{"formula": "GdPt₃ (111)", "sg": "Pm-3m, No. 221", "case": "4.7 Å film", "xc": "MACE-MPA-0 (machine-learned potential)", "surface formation energy [J/m^2]": 1.4}
{"formula": "MgCdZnTe₃", "sg": "P3m1, No. 156", "case": "Sb_Te (next to 4 Cd), 1 in 18", "xc": "r²SCAN", "remark": "doubtful: the moment doesn't fit the electron count, so bands are partly filled on this k-mesh", "cell spin magnetic moment [μ_B]": 0.556, "largest single-site spin moment (m_max) [μ_B]": 0.104}
{"formula": "SrSnP", "case": "(001) film, about 9 Å thick (on the ordered crystal's own axes), with Si for the outermost Sn", "xc": "WC", "mean density of states in a window of roughly ±0.2 eV centred on EF [states/eV per atom]": 0.540}
{"formula": "Mg₂HgZnTe₄ (11-20)", "sg": "R3m, No. 160", "case": "4.6 Å film", "xc": "RPBE", "theoretical energy band gap [eV]": 2.5}
{"formula": "Al₄P₂AsSb", "sg": "Pmm2, No. 25", "xc": "PBE", "density ρ [g cm⁻³]": 3.222, "⟨dNN⟩ [Å]": 2.453, "lattice parameter a [Å]": 4.057, "unit cell dimension b [Å]": 8.123, "unit-cell edge length c [Å]": 5.732, "mean separation ⟨d⟩ between aluminum and its 4 closest neighbors [Å]": 2.488}
{"formula": "Si₂SnGe (110)", "sg": "P4/mmm, No. 123", "case": "5.4 Å film", "xc": "PBEsol", "remark": "doubtful: it includes the strain energy of another functional's geometry", "surface formation energy [J/m^2]": 0.5}
{"formula": "Sb2Te3", "sg": "R-3m", "xc": "PBE+D3(BJ)", "mean atomic volume [Å^3/atom]": 31, "experiment": "volume 31.24 Å³/atom (diffraction)"}
{"formula": "Y₃In₂N₅ (11-20)", "sg": "R-3m, No. 166", "case": "5.2 Å film", "xc": "HSE06", "E_vac − E_VBM [eV]": 3.8}
{"formula": "ZrSiN₂O", "sg": "Cc, No. 9", "xc": "PBE", "mean separation ⟨d⟩ between zirconium and its 4 closest neighbors [Å]": 2.084}
{"formula": "InGaAlN₃", "sg": "P3m1, No. 156", "case": "neutral V_Al (site 1 of 2), 36-atom cell", "xc": "PBEsol", "mean outward relaxation of the nearest neighbours around the defect [Å]": 0.364, "maximum host-atom displacement [Å]": 0.395}
{"formula": "diamond (C)", "xc": "HSE03", "theoretical direct band gap [eV]": 6.779, "experiment": "smallest direct gap 7.3 eV (diamond, Γ25'v to Γ15c)"}
{"formula": "TlInS₂", "sg": "I222, No. 23", "xc": "HSE06@PBE", "theoretical energy band gap [eV]": 1.0, "experiment": "TlInS2 (monoclinic layered, C2/c): band gap 2.23 eV (300 K, optical measurements)"}
{"formula": "In₂PSb (11-20)", "sg": "R-3m, No. 166", "case": "6.0 Å film", "xc": "PBE", "mean density of states in a window of roughly ±0.2 eV centred on EF [states/eV per atom]": 0.681}
{"formula": "ZrTi₂N₃", "sg": "Immm, No. 71", "xc": "PET-OMat-S (machine-learned potential)", "enthalpy of formation [eV/atom]": -1.7}
{"formula": "Pa3Sb4", "sg": "I-43d", "case": "La substituting for Pa, 1 in 12", "xc": "r²SCAN", "substitution energy [eV]": -1.6}
{"formula": "MgAg₃ (100)", "sg": "I4/mmm, No. 139", "case": "8.1 Å film", "xc": "r²SCAN", "electron work function [eV]": 4.0}